{"compound": "Ca3ZnN2O", "space_group": "P4/mmm", "method": "DFT (LDA)", "Debye temperature from elastic constants [K]": 567.4}
{"compound": "mercury sulfide", "space_group": "Fm-3m", "system": "fixed PbS cell", "method": "TASK", "density of states N(E) averaged over approximately E_F ± 0.2 eV [states/eV per atom]": 0.571, "average v_F [10⁵ m/s]": 3.853}
{"compound": "Ba2MgP2", "space_group": "Cmc2_1", "method": "PET-MAD-S 1.6 (machine-learned potential)", "enthalpy of formation [eV per atom]": -1.22}
{"compound": "HfZr3N", "space_group": "Pm-3m", "method": "rSCAN", "V/N [Å3/atom]": 18.8}
{"compound": "Sr3PdAl3Ge2", "space_group": "P-62m", "method": "DFT-PBEsol", "electrical resistivity at 300 K [μΩ cm]": 57.4}
{"compound": "VNi5", "space_group": "C2/m", "method": "optB86b-vdW", "density of states N(E) averaged over approximately E_F ± 0.2 eV [states/eV per atom]": 1.040}
{"compound": "CuHg2GaTe4", "space_group": "I-42m", "method": "hybrid DFT (HSE06)", "theoretical bandgap [eV]": 0.59}
{"compound": "Hf2AlC MAX phase", "space_group": "P6_3/mmc", "method": "DFT (r2SCAN)", "ρ [g/cm3]": 9.934, "average nearest-neighbor distance ⟨d_NN⟩ [Å]": 2.446, "cell length a [Å]": 3.264, "lattice constant c [Å]": 14.35, "⟨d⟩ from the Hf site to its 3 NNs [Å]": 2.260, "experiment": "density = 9.94 g/cm³ (theoretical density from lattice parameters), a = 3.276, c = 14.363 Å"}
{"compound": "RbAcS2", "space_group": "P6_3/mmc", "method": "DFT (r2SCAN)", "ρ [g/cm3]": 4.718, "average nearest-neighbor distance ⟨d_NN⟩ [Å]": 3.122, "cell length a [Å]": 4.445, "lattice constant c [Å]": 15.49, "⟨d⟩ from the S site to its 6 NNs [Å]": 3.227}
{"compound": "CF5NS2", "space_group": "P-1", "system": "at a pressure of 3 GPa", "method": "PBE0", "theoretical bandgap [eV]": 5.07}
{"compound": "hafnium digermanide", "space_group": "P6_222", "method": "rev-vdW-DF2", "lowest optical phonon frequency at Γ (imaginary shown as negative) [cm^-1]": 83.79}
{"compound": "ordered CuIn0.5Ga0.5S2", "space_group": "I-4", "method": "DFT-PBEsol", "lowest optical phonon frequency at Γ (imaginary shown as negative) [cm^-1]": 76.05, "average lattice thermal conductivity at 300 K [W/(m·K)]": 10.08, "lattice thermal conductivity κ_⊥ (normal to c) at 300 K [W/(m·K)]": 10.05, "c-axis component of the lattice thermal conductivity tensor at 300 K [W/(m·K)]": 10.14, "directionally averaged lattice thermal conductivity at 300 K without isotope scattering [W/(m·K)]": 10.14}